orthorhombic As₄LaLu₃ [Cmmm] / PBEsol / volume 23.7 Å³ per atom
TiW5Al2 [P-4m2] / r2SCAN / volume 15.4 Å³ per atom
monoclinic Se₄Si₃ [C2/m] / PBEsol / volume 20.5 Å³ per atom
L10 AuPd / r2SCAN / volume 16.2 Å³ per atom
tetragonal Cu₄Pd₅ [I4/mmm], (100) biaxial strain, ε = -2% / HSE06 / volume 13.5 Å³ per atom
orthorhombic FeMoTa₆W₄ [Imm2] / SevenNet-l3i5 (machine-learned potential) / volume 16.7 Å³ per atom
cubic carbon bisulfide [Pa-3], pressure: 1.5 GPa / SevenNet-0+D3(BJ) (machine-learned potential) / volume 24.6 Å³ per atom
trigonal S₅Se₃Sn₂Zr₂ [P3m1], pressure: 8 GPa / r²SCAN+D3(BJ) / volume 20.6 Å³ per atom
orthorhombic MoNb₂TaW₁₂ [Fmmm] / PET-MAD-S 1.6 (machine-learned potential) / volume 16.3 Å³ per atom
TiRh [Pmma] / PET-OMAD-S (machine-learned potential) / volume 14.4 Å³ per atom [measured: TiRh (P4/mmm): volume = 14.95 Å³/atom (diffraction)]
tetragonal Ba₃Mg₄Sr [P4/mmm], under uniaxial strain of +1.5% in the [001] direction / SevenNet-l3i5 (machine-learned potential) / volume 40.5 Å³ per atom
trigonal H₆MgPbSr [P3m1] / HSEsol / volume 12.0 Å³ per atom
monoclinic O₈P₂PbTi [C2/m] / MACE-MPA-0 (machine-learned potential) / volume 13.8 Å³ per atom
orthorhombic C₂N₂S₃ [Pnma], pressure: 4 GPa / optPBE-vdW / volume 16.3 Å³ per atom [measured: C2N2S3 (Pnma) at ambient pressure: volume = 20.20 Å³/atom (diffraction)]
hexagonal Pt₅Ta [P-62m] / PET-OMat-S (machine-learned potential) / volume 15.8 Å³ per atom
tetragonal CdMg₂Te₅Zn₂ [I-4m2] / PBEsol / volume 31.3 Å³ per atom